First-principles data

r2SCAN+rVV10 run on BiAl2SbO6 (P63) finished: volume per atom = 14.0 Å^3/atom
r2SCAN run on tetragonal RaB₃O₅Cl (P-42₁m) finished: volume per atom = 14.5 Å^3/atom
r2SCAN run on LiVH2 (P4/mmm) finished: volume per atom = 9.2 Å^3/atom
r2SCAN run on orthorhombic LaCo₄B (Cmmm), no spin finished: volume per atom = 12.5 Å^3/atom
r2SCAN+U run on hexagonal MnAs (manganese arsenide) (P6₃/mmc) finished: volume per atom = 18.8 Å^3/atom [lab value: MnAs (Pnma): volume 16.73 Å³/atom (diffraction)]
r2SCAN+U run on trigonal NaMnWBr₆ (P312) finished: volume per atom = 30.2 Å^3/atom
PBE run on orthorhombic EuRh₂Sn (Cmcm) finished: volume per atom = 20.3 Å^3/atom
r2SCAN+rVV10 run on tetragonal SrAu₂S₂ (I4₁/amd) finished: volume per atom = 23.7 Å^3/atom
r2SCAN+rVV10 run on MnAsTe3 (R-3) finished: volume per atom = 29.8 Å^3/atom
r2SCAN run on tetragonal NaMnAs (P4/nmm) finished: volume per atom = 20.5 Å^3/atom [lab value: volume 20.87 Å³/atom (diffraction)]
r2SCAN run on trigonal Li₇Sn₂ (P-3m1) finished: volume per atom = 17.8 Å^3/atom [lab value: Li7Sn2 (Cmmm): volume 17.84 Å³/atom (diffraction)]
r2SCAN run on α-osmium tetraphosphide (P2₁/c) finished: volume per atom = 15.5 Å^3/atom
r2SCAN+U run on FeICl (I212121) finished: volume per atom = 35.6 Å^3/atom
r2SCAN run on Ba2CuUO6 (I4/m) finished: volume per atom = 14.9 Å^3/atom
HSE06 run on LiTl2LuF6 (R-3m) finished: volume per atom = 17.6 Å^3/atom
r2SCAN run on BeCO3 (P212121) finished: volume per atom = 10.1 Å^3/atom
r2SCAN run on tetragonal GdCr₂GaGe (I4mm) finished: volume per atom = 18.6 Å^3/atom
r2SCAN+rVV10 run on tetragonal Ti₂FeCo₂Sb₂ (P-4m2) finished: volume per atom = 15.1 Å^3/atom
r2SCAN+U run on orthorhombic CdMnVO₄ (Imma) finished: volume per atom = 12.1 Å^3/atom
r2SCAN+U run on tetragonal K₂WBr₆ (I4/m) finished: volume per atom = 32.2 Å^3/atom
r2SCAN run on orthorhombic Mn₂SnSb (Pmmn) finished: volume per atom = 21.1 Å^3/atom
r2SCAN+U+rVV10 run on trigonal Rb₂NbVBr₆ (P-3m1) finished: volume per atom = 29.9 Å^3/atom
r2SCAN run on trigonal ScAu₄Sn₄ (P3m1) finished: volume per atom = 22.9 Å^3/atom
r2SCAN+rVV10 run on monoclinic Gd₄N₃Br₃ (C2/m) finished: volume per atom = 21.8 Å^3/atom